Computed values

- silica (SiO2) (P1), -0.5% biaxial strain in the (001) plane: non-SCC DFTB (tight binding) volume 16.1 Å³ per atom [measured: unstrained SiO2 (P1): volume = 14.74 Å³/atom (diffraction)]
- rock-salt nickel(II) oxide: PBE (remark: not the ground state; doubtful) volume 9.3 Å³ per atom [measured: volume = 9.12 Å³/atom (diffraction)]
- intermetallic ThFe2 (Fd-3m), at 6 GPa: MACE-MPA-0 (machine-learned potential) volume 16.1 Å³ per atom [measured: ThFe2 (I4/mmm) at ambient pressure: volume = 26.69 Å³/atom (diffraction)]
- ordered Ti0.25Zr0.75O2 (I4/mmm): PBE volume 10.7 Å³ per atom
- ordered Zr0.25Ti0.75O2 (P2/m), -1% biaxial strain in the (010) plane: GFN1-xTB (tight binding) volume 9.8 Å³ per atom
- HfSiC2 (P63mc), -0.8% biaxial strain in the (0001) plane: PET-MAD-S 1.6 (machine-learned potential) volume 13.0 Å³ per atom
- Cs3Bi (P63/mmc): r²SCAN volume 55.0 Å³ per atom
- SrAg2 (Imma), +3% biaxial strain in the (001) plane: PBE volume 27.2 Å³ per atom [measured: unstrained SrAg2 (Imma): volume = 25.57 Å³/atom (diffraction)]